- CsRbSn₂Cl₆ [P4/mmm]: PBE ΔH_f -1.5 eV/atom
- TiWSi₄ [F222]: r²SCAN density of states at the Fermi level 0.270 states/eV per atom
- SrMg₂Sb₂ [P-3m1]: MACE-MPA-0 (machine-learned potential) V/N 31 Å³ per atom; vs measured: volume = 29.96 Å³/atom (diffraction)
- SnSi₁₁ [Cm], biaxially strained by +1.5% in the (001) plane: SevenNet-l3i5 (machine-learned potential) strain energy E_s 3.972 meV per atom, mean biaxial stress (tension positive) 1.956 GPa
- hafnium oxide (HfO₂) [P4₂/nmc]: RPBE computed smallest direct gap 4.998 eV; vs measured: HfO2 (monoclinic, P21/c): smallest direct gap = 5.61 eV (powder, 300 K, diffuse reflectance)
- Cu₂InAlSe₄ [P-3m1], uniaxial strain ε = +2.25% along [11-20]: LDA strain energy E_s 1.888 meV per atom, uniaxial stress (tension positive) 1.185 GPa
- TaMoSe₃Te, atomically thin sheet, in-plane ε_xx = ε_yy = -1%: PBEsol (remark: doubtful) work function 5.4 eV
- CrW₂CN₂ [Amm2]: PET-OMat-S (machine-learned potential) ΔH_f -0.3 eV/atom
- NbTiSiGe [Pmmm], at 2.5 GPa: PBE V/N 16 Å³ per atom
- GeSb2S4, sheet: revPBE (remark: doubtful) ionization energy 6.2 eV
- In₂GaSe₄, atomically thin sheet: RPBE DOS near E_F (about ±0.2 eV) 0.424 states/eV per atom
- BaCuTeF [P4/nmm]: PBE V/N 24 Å³ per atom
- InNbC₂ [P6₃mc]: PET-OMat-S+D3(BJ) (machine-learned potential) C44 26.56 GPa, Poisson's ratio (Hill) 0.373, v_L (polycrystal) 5.595 km s⁻¹, transverse sound velocity v_t of the polycrystalline aggregate 2.518 km s⁻¹, Debye temperature (elastic) 340.2 K
- vanadium dioxide (VO₂) [I4/m], treated as non-magnetic: PBE energy relative to the solution obtained from ferromagnetic initial spins 172.4 meV per V atom
- palladium (Pd) [Fm-3m]: PBE B_0 168 GPa; vs measured: bulk modulus = 176 GPa (polycrystal)
- CsCl-type CsAu [Pm-3m], -2.4% uniaxial strain along [001]: PBE+D4 V/N 40 Å³ per atom; vs measured: unstrained CsAu (Pm-3m): volume = 38.71 Å³/atom (diffraction)